Simulation summary

Li3PTe2Se2 in Pc, No. 7 by PET-OMat-S (machine-learned potential) → V/N 26.9 Å³ per atom
PdPtNi2SiGe in P21/m by MACE-MPA-0 (machine-learned potential) → V/N 13.5 Å³ per atom
Pt8CoAuZn6 in Cmmm, No. 65 by PBEsol (remark: doubtful: it relaxed to a cell whose proportions differ from the given one's by over 8%) → V/N 14.2 Å³ per atom
Au3AgIn5 in I-4m2, No. 119 by PBEsol → V/N 22.6 Å³ per atom
InGaSSe in Pmn2_1, No. 31 by PET-MAD-S 1.6+D3(BJ) (machine-learned potential) → V/N 23.8 Å³ per atom
Ba2BiSbO6 in C2/m, No. 12 by r2SCAN → V/N 15.7 Å³ per atom [observed: volume = 15.54 Å³/atom (diffraction)]
SnPbTi2O6 in I4mm, No. 107 by MACE-MPA-0 (machine-learned potential) → V/N 14.5 Å³ per atom
Na4Ag2SbBi in Amm2, No. 38 by LDA → V/N 24.5 Å³ per atom
Cd3Se2Te in Fdd2, No. 43 by PET-OMat-S+D3(BJ) (machine-learned potential) → V/N 30.6 Å³ per atom
Ta2W4GaB7 in C2, No. 5 by PBEsol (remark: doubtful: it relaxed to a cell whose proportions differ from the given one's by over 8%) → V/N 10.5 Å³ per atom
Cs2K2CdP2 in R-3m, No. 166 by HSE06 → V/N 41.4 Å³ per atom
Sc4Pd2HgIn in C2/m, No. 12 by PBEsol → V/N 19.4 Å³ per atom
BiNbO4 in C2/c, No. 15 by r2SCAN+D3(BJ)-ATM → V/N 13.1 Å³ per atom [observed: BiNbO4 (P-1): volume = 13.55 Å³/atom (diffraction)]
PrPd2Si2 in I4/mmm, No. 139 by r2SCAN (remark: not the ground state; doubtful: the cell isn't fully relaxed) → V/N 17.8 Å³ per atom
Mg2Hg2PbGe3As8 in C2, No. 5 by PBEsol → V/N 26.0 Å³ per atom
SrPbCu4O6 in C2/m, No. 12 by LDA → V/N 12.9 Å³ per atom